According to DFT (PBEsol), PbZn5S6 (space group P3m1) has a mean electron effective mass of 0.82 m_e. At the r2SCAN+D3(BJ) level, monoclinic Sn<sub>3</sub>S<sub>4</sub>Se<sub>2</sub> (space group Cm) (-2.25% biaxial strain in (001), no Poisson relaxation) shows a hole mass (harmonic mean over directions) of 0.632 m_e, an energy relative to the unstrained cell of 13.26 meV/atom and a mean in-plane stress, positive in tension of -4.067 GPa. At the DFT (PBEsol) level, Co2PtNi (space group Cmmm) (-0.75% uniaxial strain along [001]) shows a net magnetic moment of 1.1 μB/atom. According to MACE-MPA-0 (machine-learned potential), fluorite-type silicon dioxide has a volume of 8 Å³/atom. Measurements on SiO2 (P3121) find a volume of 12.58 Å³/atom (diffraction). At the PET-OMat-S (machine-learned potential) level, a sheet of TiVSnS<sub>6</sub> (strained +1% along both in-plane axes) shows an energy relative to the unstrained cell of 1.673 meV/atom and a mean in-plane stress, positive in tension of 0.740 N/m. According to r2SCAN meta-GGA, cubic FePd<sub>3</sub> (space group Pm-3m) (lattice fixed to that of FeNi<sub>3</sub>) has a net magnetic moment of 1.0 μB/atom. Measurements on unstrained FePd3 (Cu3Au type, Pm-3m) find a saturation moment per atom of 1.06 μB (300 K). According to revPBE, NaVO2 (space group C2/m) has a net magnetic moment of 0.0 μB/atom. At the DFT (PBEsol) level, Fe4ZnB4Si (space group Cmmm, #65) (ferromagnetic configuration) shows a volume of 9 Å³/atom.